Calculated properties

crystal, space group, case, functional, result, measured
hexagonal Fe6BP2, "P-62m, #189", moments aligned ferromagnetically, r²SCAN, enthalpy of formation -0.3 eV per atom, -
LuCu2O4, I41/a, -, GGA-PBEsol, enthalpy of formation -1.7 eV per atom, -
orthorhombic C2Cl2FNS, "P212121, #19", (001) plane strained biaxially by +3.6%, r2SCAN+D3(BJ), me* 2.83 m_0, -
trigonal Hf2TiMo3C2, "P3m1, #156", -, GGA-PBEsol, "near-Fermi-level density of states (DOS, window half-width ≈ 0.2 eV) 1.049 states/eV per atom", -
tetragonal PtPd5As, "P4/mmm, #123", (001) plane strained biaxially by +0.75%, r²SCAN, V/N 16 A^3/atom, -
rhombohedral In5AuAlN7, "R3m, #160", -, GGA-PBEsol, V/N 12 A^3/atom, -
tetragonal HfTiNbPb, "P4mm, #99", -, N12, θD from the mean sound velocity 258.4 K, -
tetragonal Ni5In2Bi, "I4/mmm, #139", -, GGA-PBEsol, V/N 14 A^3/atom, -
AgZnPS2O2, C2, -, SG4, V/N 18 A^3/atom, -
HgSnZn2Te4, C2/m, -, N12, "near-Fermi-level density of states (DOS, window half-width ≈ 0.2 eV) 0.246 states/eV per atom", -
layered perovskite Ca3Ti2O7, -, (001) plane strained biaxially by +0.75%, PET-OMAD-S (machine-learned potential), V/N 12 A^3/atom, -
orthorhombic Ti3Mo5, "Cmmm, #65", -, r²SCAN, "near-Fermi-level density of states (DOS, window half-width ≈ 0.2 eV) 1.312 states/eV per atom", -
tetragonal Ni5PbAs, "P4/mmm, #123", lattice parameters set to Ni5GeAs values, optB88-vdW, "near-Fermi-level density of states (DOS, window half-width ≈ 0.2 eV) 0.572 states/eV per atom", -
TaNb2SiC4, P3m1, P3m1 order with 20% unlike pairs, HSE, "near-Fermi-level density of states (DOS, window half-width ≈ 0.4 eV) 0.341 states/eV per atom", -
monoclinic Cs2TiF2Br4, "C2/m, #12", -, HSE, calculated density 3.612 g/cm3; average nearest-neighbor distance 2.446 Å; unit-cell parameter a 12.76 Å; b 7.758 Å; c-axis length 7.655 Å; lattice parameter β (conventional cell) 125.5 °, -
MoPt2S4Te2, C2/m, -, r²SCAN, average distance from the Mo site to its 6 nearest neighbors 2.677 Å, -
tetragonal HfTiN2H2, "P4mm, #99", -, MACE-MPA-0 (machine-learned potential), frequency of the lowest Γ-point optical mode (negative values denote imaginary frequencies) 130.8 cm⁻¹, -
triclinic Co4FePtNi12, "P-1, #2", uniaxial strain ∥ [100]: +2%, GGA-PBEsol, longest center-to-vertex distance in the Ni coordination polyhedron 2.556 Å; avg. transverse strain εT -0.542 %, -
orthorhombic Ir3Fe3Pd, "Cmcm, #63", -, TM, "near-Fermi-level density of states (DOS, window half-width ≈ 0.4 eV) 1.012 states/eV per atom; maximum spin magnetic moment on a single atom 2.793 Bohr magnetons", -
tetragonal ZrTiNbSb, "I4/mmm, #139", -, r²SCAN, unit-cell parameter a 5.067 Å; c-axis length 12.25 Å; calculated density 7.467 g/cm3; average nearest-neighbor distance 2.953 Å, -
Hf2Co2Au, P4/mbm, -, GGA-PBEsol, "near-Fermi-level density of states (DOS, window half-width ≈ 0.2 eV) 0.983 states/eV per atom; G_VRH 64.26 GPa; Hill-averaged Young's modulus 172.2 GPa; single-crystal elastic constant C11 257.5 GPa; single-crystal elastic constant C12 144.5 GPa; single-crystal elastic constant C13 150.3 GPa", -
tetragonal CuTa2Sb3, "P-4m2, #115", -, MACE-MPA-0 (machine-learned potential), V/N 20 A^3/atom, -
orthorhombic Li2PbGeS3Se, "Cmc21, #36", "Cm configuration, 39% heteroatomic pairs", HSE, V/N 22 A^3/atom, -
rhombohedral V2TiZr2N5, "R3m, #160", uniaxial strain ∥ [0001]: -0.75%, r²SCAN, calculated bandgap energy 0.0 eV, -
orthorhombic Fe7Pt, "Cmmm, #65", (010) plane strained biaxially by -2%, GGA-PBEsol, V/N 11 A^3/atom, -
monoclinic C6Cl6, "P21/c, #14", -, r2SCAN+D3(BJ), unit-cell parameter a 7.973 Å; b 3.767 Å; c-axis length 16.32 Å; calculated density 2.156 g/cm3; average nearest-neighbor distance 1.554 Å; lattice parameter β (conventional cell) 116.5 °, -
hexagonal SrNiPdSi, "P63mc, #186", -, HSE, "near-Fermi-level density of states (DOS, window half-width ≈ 0.2 eV) 0.452 states/eV per atom", -
tetragonal Mg2Pt9Ni, "P4/mmm, #123", -, GGA-PBEsol, single-crystal elastic constant C33 318.3 GPa; single-crystal elastic constant C44 120.4 GPa; Hill-averaged Poisson ratio 0.322; longitudinal sound velocity vl (polycrystalline) 4.490 km s⁻¹; isotropic aggregate VS 2.300 km s⁻¹; θD from the mean sound velocity 313.8 K, -
TiNb2Mo9, Immm, -, HSE, "near-Fermi-level density of states (DOS, window half-width ≈ 0.4 eV) 0.436 states/eV per atom", -
NaHgSe, C2/m, +2% uniaxial strain along [001], GGA-PBEsol, unit-cell parameter a 7.269 Å; b 5.348 Å; c-axis length 8.575 Å; calculated density 6.040 g/cm3; average nearest-neighbor distance 2.628 Å; shortest Hg–neighbor distance in the first coordination shell 2.511 Å, -
monoclinic Ca2Al3GaSe8, "Pm, #6", -, MACE-MPA-0 (machine-learned potential), G_VRH 13.57 GPa; Hill-averaged Young's modulus 36.03 GPa; Hill-averaged Poisson ratio 0.328; longitudinal sound velocity vl (polycrystalline) 3.682 km s⁻¹; isotropic aggregate VS 1.863 km s⁻¹; θD from the mean sound velocity 209.4 K, -
tetragonal RbMnSb, "P4/nmm, #129", lattice parameters set to RbMnBi values, r2SCAN+rVV10, maximum spin magnetic moment on a single atom 4.264 Bohr magnetons, "unstrained RbMnSb (P4/nmm): ordered moment 4.22 μB (for Mn, at 9.9 K, by neutron diffraction)"